| compound | space group | measured | method | volume [Å³/atom] |
|---|---|---|---|---|
| YCuAl3 | I4mm | - | DFT (PBE) | 18.3 |
| sanguite (KCuCl3) | - | volume 24.06 Å³/atom (diffraction) | DFT (r2SCAN) | 24.2 |
| tetragonal Te5O4F22 | I4/mmm | Te5O4F22 (I41/a): volume 15.81 Å³/atom (diffraction) | DFT (r2SCAN) | 21.1 |
| monoclinic H2Cl2O5 | P21/m | - | r²SCAN+D4 | 14.3 |
| orthorhombic Sc7Cu2Te2 | Imm2 | - | DFT (r2SCAN) | 22.1 |
| cubic Na6BiH2Br | Fm-3m | - | r²SCAN+rVV10 | 20.9 |
| triclinic NaCrTiO4 | P1 | - | r²SCAN+U | 12.1 |
| hexagonal CeNiZn | P-62m | - | DFT (r2SCAN) | 18.0 |
| tetragonal CdThSnBr8 | I-4 | - | optB86b-vdW | 32.2 |
| rhombohedral LiLaTeF2 | R3m | - | hybrid DFT (HSE06) | 18.9 |
| orthorhombic SrCuSn2 | Cmcm | volume 25.24 Å³/atom (diffraction) | DFT (PBE) | 26.2 |
| triclinic KV2Se4 | P-1 | - | DFT (PBE) | 25.1 |